DFT results

CaGeCO (#156) by r²SCAN => density of electronic states g(E) within roughly 0.2 eV on either side of the Fermi level 0.908 states/eV per atom, average electron speed at the Fermi level 1.728 10⁵ m/s
CoCuAl3 intermetallic (#156) by LDA => density of electronic states g(E) within roughly 0.2 eV on either side of the Fermi level 0.278 states/eV per atom
Mn2NiCu (R3m), +2.4% shear strain between [0001] and [11-20] by PBEsol => density of electronic states g(E) within roughly 0.2 eV on either side of the Fermi level 1.231 states/eV per atom, average electron speed at the Fermi level 2.432 10⁵ m/s, energy difference ΔE with respect to the unstrained lattice 1.568 meV per atom, shear stress σs 1.968 GPa
CuSbTe2 (R-3m) by PBEsol => density of electronic states g(E) within roughly 0.2 eV on either side of the Fermi level 0.344 states/eV per atom, average electron speed at the Fermi level 8.719 10⁵ m/s
La2AsO2 (#139) by PBE (remark: doubtful) => density of electronic states g(E) within roughly 0.2 eV on either side of the Fermi level 0.230 states/eV per atom
Hf2VPtSi4 (Pm), -1% uniaxial strain along [100] by r²SCAN => density of electronic states g(E) within roughly 0.2 eV on either side of the Fermi level 0.564 states/eV per atom, energy difference ΔE with respect to the unstrained lattice 0.934 meV per atom, longitudinal stress in uniaxial tension (+) or compression (−) -1.065 GPa
calcium zirconium palladium phosphide CaZrPd4P4 (#12), biaxial ε∥ = -1%, (100) plane by PBE => density of electronic states g(E) within roughly 0.2 eV on either side of the Fermi level 0.345 states/eV per atom, energy difference ΔE with respect to the unstrained lattice 1.456 meV per atom, average in-plane normal stress (+ tensile, − compressive) -1.409 GPa
tungsten ruthenium oxide WRuO4 (#65), biaxial ε∥ = -2%, (010) plane by r²SCAN => density of electronic states g(E) within roughly 0.2 eV on either side of the Fermi level 0.394 states/eV per atom
NiCuAl2 intermetallic (#123) by PBE => density of electronic states g(E) within roughly 0.2 eV on either side of the Fermi level 0.226 states/eV per atom, average electron speed at the Fermi level 9.264 10⁵ m/s, isotropic shear modulus μ (Hill approximation) 62.09 GPa, Hill Young's modulus EH 162.0 GPa, elastic constant C11 183.0 GPa, elastic constant C12 117.2 GPa
molybdenum niobium nitride Mo2NbN3 (#164) by rSCAN => density of electronic states g(E) within roughly 0.2 eV on either side of the Fermi level 0.569 states/eV per atom
Cu3Ag3Sn2 intermetallic (#99) by r²SCAN => density of electronic states g(E) within roughly 0.2 eV on either side of the Fermi level 0.275 states/eV per atom
ZrVSiGe (#25), at 10 GPa by r²SCAN => density of electronic states g(E) within roughly 0.2 eV on either side of the Fermi level 0.462 states/eV per atom
tin oxide Sn6O (#162), at 8 GPa by PBEsol => density of electronic states g(E) within roughly 0.2 eV on either side of the Fermi level 0.543 states/eV per atom
ZnGePAs (#156) by PBEsol+D3(BJ) => density of electronic states g(E) within roughly 0.2 eV on either side of the Fermi level 0.107 states/eV per atom
RuNi intermetallic (#166) by PW91 => density of electronic states g(E) within roughly 0.2 eV on either side of the Fermi level 1.297 states/eV per atom, average electron speed at the Fermi level 3.748 10⁵ m/s
Cs2LiInI6 (P4/mmm) by PBE+D3 (remark: doubtful) => density of electronic states g(E) within roughly 0.2 eV on either side of the Fermi level 0.157 states/eV per atom
Ni3Fe intermetallic (#187) by WC => density of electronic states g(E) within roughly 0.2 eV on either side of the Fermi level 1.210 states/eV per atom, average electron speed at the Fermi level 2.483 10⁵ m/s, spin polarisation in the vicinity of the Fermi level -67.06 %, maximum local spin moment 2.478 μB [observed: Ni3Fe (Pm-3m): ordered moment = 2.97 μB (for Fe, neutron diffraction)]
simple cubic tin by revPBE => density of electronic states g(E) within roughly 0.2 eV on either side of the Fermi level 0.541 states/eV per atom, average electron speed at the Fermi level 13.63 10⁵ m/s
NiZnInBi intermetallic (#156), biaxial ε∥ = +1.5%, (0001) plane by SCAN => density of electronic states g(E) within roughly 0.2 eV on either side of the Fermi level 0.378 states/eV per atom, average electron speed at the Fermi level 8.100 10⁵ m/s
SnMoS2Se2, atomically thin sheet by LDA (remark: doubtful) => density of electronic states g(E) within roughly 0.2 eV on either side of the Fermi level 0.413 states/eV per atom
VSe2, sheet by PBE => density of electronic states g(E) within roughly 0.2 eV on either side of the Fermi level 0.477 states/eV per atom, spin polarisation in the vicinity of the Fermi level -9.93 %, average in-plane Young's modulus of the sheet 65.78 N/m, maximum local spin moment 0.726 μB
bcc titanium by r²SCAN => density of electronic states g(E) within roughly 0.2 eV on either side of the Fermi level 2.214 states/eV per atom, average electron speed at the Fermi level 2.962 10⁵ m/s, energy relative to fcc 66.60 meV per atom
LaAuCoGe2 (I-4m2) by LDA => density of electronic states g(E) within roughly 0.2 eV on either side of the Fermi level 0.730 states/eV per atom, spin polarisation in the vicinity of the Fermi level -47.60 %, maximum local spin moment 1.144 μB
TiTa2NbC4 (Cm), -1.5% biaxial strain in the (010) plane by PBE => density of electronic states g(E) within roughly 0.2 eV on either side of the Fermi level 0.311 states/eV per atom, energy difference ΔE with respect to the unstrained lattice 10.28 meV per atom, average in-plane normal stress (+ tensile, − compressive) -10.20 GPa
titanium palladium nickel silicide Ti2PdNiSi4 (#6) by PBE => density of electronic states g(E) within roughly 0.2 eV on either side of the Fermi level 0.443 states/eV per atom
CsCl-type ruthenium monosilicide by PBE => density of electronic states g(E) within roughly 0.2 eV on either side of the Fermi level 0.127 states/eV per atom, relative energy vs. the P213 polymorph 2.97 meV per atom
dinickel germanide (#194), at 6 GPa by r²SCAN => density of electronic states g(E) within roughly 0.2 eV on either side of the Fermi level 0.566 states/eV per atom
tungsten niobium carbide WNb2C3 (#164), at 5 GPa by PBE => density of electronic states g(E) within roughly 0.2 eV on either side of the Fermi level 0.405 states/eV per atom
A15 Nb3In by PW91 => density of electronic states g(E) within roughly 0.2 eV on either side of the Fermi level 1.544 states/eV per atom
Al4As2NSb (#6) by PBE => density of electronic states g(E) within roughly 0.2 eV on either side of the Fermi level 0.113 states/eV per atom
Cu2HfVO4 (P4/mmm), on the lattice of Li2HfVO4 by LAK => density of electronic states g(E) within roughly 0.2 eV on either side of the Fermi level 0.239 states/eV per atom, spin polarisation in the vicinity of the Fermi level 18.76 %, maximum local spin moment 2.345 μB
Li2AgSn (F-43m) by r2SCAN+D3(BJ) => density of electronic states g(E) within roughly 0.2 eV on either side of the Fermi level 0.251 states/eV per atom, average electron speed at the Fermi level 10.56 10⁵ m/s